Calculated properties

crystal, symmetry, system, functional, remark, result, experiment
Nb3TiS8, C2/m, -, rSCAN, -, DOS within ~0.4 eV of EF 0.512 states/eV per atom, -
NiAs-type barium oxide, -, -, vdW-DF, -, electron effective mass 0.56 m₀, "BaO (phase not stated): electron mass 0.59 m_e (600 K, Hall mobility)"
Ti2SiGe, Pmmm, under biaxial strain of +1% in the (001) plane, SCAN, -, computed E_gap 0.00 eV, -
Ta6CN2, P312, "+2.4% [0001] uniaxial strain, lateral dimensions fixed", DFT (LDA), doubtful, E(ε) − E(0) 11.76 meV per atom, -
GeSiCSn, Pmn21, -, MACE-MPA-0 (machine-learned potential), -, atomic volume 18.8 A^3/atom, -
Sn4S7Se, R3m, "ε_[0001] = +2%, uniaxial", HSE06@PBE, -, computed E_gap 1.76 eV, -
Rb4GeS4, P-43m, -, HSE06@PBE, -, computed E_gap 3.36 eV, -
LaScSi2O7, C2, -, DFT (r2SCAN), -, atomic volume 12.8 A^3/atom, -
Mg3ZnO4, Pm-3m, -, DFT (PBEsol), -, atomic volume 9.5 A^3/atom, -
Al2TeSe, R3m, -, PBE+D3, -, direction-averaged hole mass mh (harmonic mean) 0.363 m₀, -
InGaS2, -, 2D form, DFT (PBEsol), -, computed smallest valence-to-conduction band gap at the same k-point 2.061 eV, -
Cu2S, P43212, -, DFT (LDA), -, atomic volume 13.8 A^3/atom, volume 15.02 Å³/atom (diffraction)
Sn5Si3, P-43m, -, DFT (PBEsol), doubtful, "empirical-model Hv 4.031 GPa; polycrystalline P-wave velocity 4.346 km/s; speed of sound (shear waves, polycrystal) 2.353 km/s; θD^el 253.9 K", -
CoCu3, Cmmm, -, SevenNet-0 (machine-learned potential), -, lowest optical-branch frequency at the BZ center (negative for an imaginary mode) -64.70 1/cm, -
cubic perovskite cesium calcium fluoride, Pm-3m, strained +2.25% in shear between [110] and [001], GW (G0W0@PBE), -, computed smallest valence-to-conduction band gap at the same k-point 10.49 eV, -
Ti3Hg, Pm-3m, -, PET-OMAD-S (machine-learned potential), -, atomic volume 16.9 A^3/atom, volume 18.07 Å³/atom (diffraction)
MgBeO2, P3m1, -, SevenNet-0 (machine-learned potential), -, E_form -2.54 eV atom⁻¹, -
GdN, Fm-3m, at 12 GPa, DFT (r2SCAN), -, net spin moment 3.50 μB per atom, GdN (Fm-3m) at ambient pressure: saturation moment per atom 3.3 μB (0 K)
Al2GaAs3, I-4m2, -, SevenNet-0 (machine-learned potential), -, E_form -0.45 eV atom⁻¹, -
B1 magnesium oxide, -, under biaxial strain of +0.8% in the (001) plane, DFT (PBEsol), -, ε(0) 10.4, "unstrained MgO (periclase, Fm-3m): static permittivity 9.8"
Pr3CdC, Pm-3m, on the lattice of Pr3AlC, PBE+U, -, computed E_gap 0.00 eV, -
Pb2HfZrO6, I4/m, -, DFT (PBEsol), -, electron effective mass 0.30 m₀, -
Mg3Ag2Se4, P-43m, -, DFT (PBEsol), -, bulk modulus B0 50 GPa, -
TaNbO4, Pmmm, "ε_[010] = +0.5%, uniaxial", DFT (PBEsol), -, atomic volume 11.6 A^3/atom, -
Sc2GaAlO6, P-6m2, under biaxial strain of -1.2% in the (0001) plane, GW (G0W0@PBE), -, computed E_gap 5.23 eV, -
WSSe, -, "sheet, -1.5% biaxial strain in its plane", DFT (PBEsol), without LO-TO splitting, highest optical phonon frequency at Γ 425 1/cm, -
Cs3AlF6 (cesium hexafluoroaluminate), Fm-3m, -, AM05, -, computed E_gap 6.28 eV, -
Li3Co2VO6, C2/m, -, DFT (PBEsol), -, largest on-site spin moment 1.499 Bohr magnetons, -
bcc Fe, Im-3m, +1.5% biaxial strain in the (001) plane, EAM (force field), -, "E(ε) − E(0) 3.526 meV per atom; average in-plane normal stress (+ tensile, − compressive) 3.239 GPa", -
La2ScAlO6, P4/mmm, -, DFT (LDA), -, atomic volume 11.6 A^3/atom, -
RuNiGe2, P4/mmm, "ε_biax = +3% in the (001) plane, all other strains zero", DFT (PBE), without LO-TO splitting, highest optical phonon frequency at Γ 225 1/cm, -
Ga3NP2, P3m1, -, DFT (r2SCAN), without LO-TO splitting, highest optical phonon frequency at Γ 588 1/cm, -